With GGA-PBEsol, we obtain for a (0001) slab of rhombohedral elemental bismuth (film thickness 11.6 Å) a work function of 4.27 eV. Experiment gives Bi (α-As type, R-3m) a work function of 4.3 eV.
Calculations on a (0 0 1) slab of TiMo2Si6 [C222, No. 21] (film thickness 19.4 Å) with GGA-PBEsol yield a surface energy of 2.32 J/m².
With GGA-PBE, we obtain for a (11-20) slab of Na3Ag2Cl5 [R-3m, No. 166] (film thickness 4.0 Å) an electron affinity of 3.16 eV.
With r2SCAN+D3(BJ)-ATM, we obtain for the (100) surface of Li2VAlO4 [Pmmn] (4.0 Å film) (remark: doubtful: it includes the strain energy of another functional's geometry) a surface energy of 0.85 J/m².
With GGA-PBEsol, we obtain for a (11-20) slab of Ga2AlAs3 [P3m1, No. 156] (film thickness 8.0 Å) an ionization energy of 5.13 eV.
With GGA-PBE, we obtain for GeO2 [I41/amd] a calculated smallest direct gap of 2.115 eV. Experiment gives GeO2 (rutile, P42/mnm) a band gap of 4.68 eV.
Calculations on Li3Sb [Immm] with GGA-PBE yield a volume of 17.9 Å³ per atom. In the lab, Li3Sb (Fm-3m) shows a volume of 17.64 Å³/atom (diffraction).
Calculations on TiCrC2 [R-3m, No. 166] with SevenNet-l3i5 (machine-learned potential) yield an elastic constant C44 of 147.2 GPa, a Poisson's ratio (Hill average) of 0.287, a longitudinal speed of sound in a polycrystal of 8.658 km/s, a transverse speed of sound in a polycrystal of 4.729 km/s and an elastic Debye temperature of 748.2 K.
Calculations on Br substituting for Cl in TlCl [Cmcm] (1 in 12) with LDA (remark: doubtful: it includes the strain energy of another functional's geometry) yield a substitution energy of 0.13 eV.
Calculations on a (0 0 1) slab of rock salt calcium monoselenide (film thickness 14.9 Å) with HSE06@PBE yield a calculated smallest direct gap of 3.327 eV. Experimentally, bulk CaSe (Fm-3m) has a smallest direct gap of 4.9 eV.
With GGA-PBE, we obtain for ordered In0.25Sc0.125Ga0.125Al0.5N [Cm, No. 8] (remark: doubtful) a hole mass (harmonic mean over directions) of 0.723 m_e.
Calculations on a (0 0 1) slab of MoPt2-type VPt2 (film thickness 8.4 Å) with r2SCAN+rVV10 (remark: doubtful: it includes the strain energy of another functional's geometry) yield a surface energy of 2.78 J/m².
Calculations on M'-YTaO4 [P2/c] with GGA-PBE yield a formation energy of -3.26 eV per atom. In the lab, it shows a formation enthalpy of -2067 kJ/mol (M' monoclinic, powder, 298 K, oxide melt solution calorimetry with literature oxide enthalpies).
With GGA-PBE, we obtain for neutral interstitial H in iridium (Ir) (relative to the pure elements, supercell of 27 atoms) (remark: doubtful) a formation energy of 1.06 eV.
Calculations on ordered Ta0.5Nb0.5N [Pmm2, No. 25] with GGA-PBEsol yield a lattice constant a of 2.863 Å, a lattice constant b of 2.930 Å and a lattice constant c of 5.072 Å.
With r²SCAN, we obtain for a (1 1 0) slab of Mo2Cr [I4/mmm, No. 139] (film thickness 8.7 Å) (remark: doubtful) a density of states within about 0.2 eV of the Fermi level of 0.964 states/eV per atom.